formula & space group & system & theory & remark & result & expt. \\
\hline
NiCo2Si6 & C2/m & Immm-type ordering & vdW-DF-cx & - & average DOS within approximately ±0.4 eV of the Fermi level 0.232 states/eV per atom & - \\
NbWMo2Se8 & Imm2 & +1.5% biaxial strain in the (010) plane & GFN1-xTB (tight binding) & - & average DOS within approximately ±0.4 eV of the Fermi level 0.331 states/eV per atom & - \\
Mo3TiSe4Te4 & Pm & - & DFT (LDA) & - & average DOS within approximately ±0.4 eV of the Fermi level 0.498 states/eV per atom & - \\
RuO2 & Pa-3 & - & LAK & - & average DOS within approximately ±0.4 eV of the Fermi level 0.445 states/eV per atom & - \\
Sn3NbS8 & R-3m & - & DFT-r2SCAN & doubtful & average DOS within approximately ±0.4 eV of the Fermi level 0.292 states/eV per atom & - \\
L10 PdFe & - & ferromagnetic order & DFT-PBEsol & - & average DOS within approximately ±0.4 eV of the Fermi level 0.741 states/eV per atom; spin polarization P close to the Fermi level -57.77 %; maximum site-projected spin moment 2.878 Bohr magnetons & PdFe (P4/mmm): ordered moment 3.01 μB (for Fe, extrapolated from room temperature to 0 K, by neutron diffraction) \\
Al5AgTe8 & F-43m & - & DFT-PBE & doubtful & average DOS within approximately ±0.4 eV of the Fermi level 0.091 states/eV per atom & - \\
MoNbS3Se & P3m1 & - & LDA (VWN) & - & average DOS within approximately ±0.4 eV of the Fermi level 0.365 states/eV per atom & - \\
Cu5Co9 & P3m1 & - & DFT-PBE & - & average DOS within approximately ±0.4 eV of the Fermi level 0.886 states/eV per atom; spin polarization P close to the Fermi level -58.77 %; maximum site-projected spin moment 1.688 Bohr magnetons & - \\
AlCo & R-3m & C2/m-type ordering & revTPSS & - & average DOS within approximately ±0.4 eV of the Fermi level 0.830 states/eV per atom; spin polarization P close to the Fermi level -43.60 %; maximum site-projected spin moment 0.837 Bohr magnetons & - \\
Zr3CN2 & C2/m & C2/m ordering, 44% unlike pairs & DFT-r2SCAN & - & average DOS within approximately ±0.4 eV of the Fermi level 0.272 states/eV per atom & - \\
Ni2CoFe5B8 & Pm & +2% [100] uniaxial strain & WC & - & average DOS within approximately ±0.4 eV of the Fermi level 0.625 states/eV per atom; spin polarization P close to the Fermi level -47.31 %; maximum site-projected spin moment 1.058 Bohr magnetons & - \\